Calculated properties

Crystal & Symmetry & observed & Functional & Remark & Formation energy from the elements [eV atom⁻¹] \\
\hline
NaSnH & P21/m & - & PBEsol & - & -0.13 \\
La₂Ru₃Pd₄ & Fmmm & - & HSE06 & doubtful: it includes the strain energy of another functional's geometry & -0.45 \\
Cr2O & Pbcn & - & r2SCAN & - & -0.43 \\
L12 TiPd₃ & - & TiPd3 (P63/mmc): formation enthalpy -260 kJ/mol (powder, direct synthesis calorimetry) & HSE06 & - & -0.77 \\
BaAg2SiO3Se & Cmm2 & - & MACE-MPA-0+D3(BJ) (machine-learned potential) & doubtful: it relaxed to a cell whose proportions differ from the given one's by over 8% & -1.62 \\
RuSn2 & I4/mcm & - & r2SCAN+SOC & - & -0.09 \\
Nb₂Pt₂GeSi & Pmc2₁ & - & PET-OMat-S (machine-learned potential) & - & -0.69 \\
Pd3TeSSe4 & P3m1 & - & rev-vdW-DF2 & - & -0.30 \\